{"compound": "Heusler HfCo2Ga", "system": "-1% [111] uniaxial strain", "method": "revTPSS", "magnetization M [μB per atom]": 0.25, "experimental value": "unstrained HfCo2Ga (Fm-3m): saturation moment per atom 0.15 μB"}
{"compound": "InAl3P2Sb2", "space_group": "R3m", "system": "+0.5% biaxial strain in the (0001) plane", "method": "PET-OMat-S (machine-learned potential)", "cell volume per atom [A^3/atom]": 26.9}